First-principles data

Crystal & Space group & Method & Result & experiment \\
\hline
SrIn2P2 & P63/mmc & DFT (r2SCAN) & K0 57 GPa & - \\
triclinic Ca8La8Mn7Fe8NbO48 & #1 & r²SCAN+U & average volume per atom 11.5 Å³/atom & - \\
monoclinic PdIn31Sn16Se16 (palladium indium tin selenide) & #3 & r²SCAN+rVV10 & average volume per atom 32.1 Å³/atom & - \\
orthorhombic YFe4Ge2 (yttrium iron germanide) & #58 & DFT (r2SCAN) & max. atomic moment 2.71 μ_B; saturation magnetic polarisation Js 1.08 T; magnitude of the spin polarization at the Fermi level 13 %; energy of the lowest non-ferromagnetic order relative to the ferromagnetic state 17 meV per magnetic atom & ordered moment = 0.63 μB (polycrystal, for Fe, 1.5 K, neutron powder diffraction) \\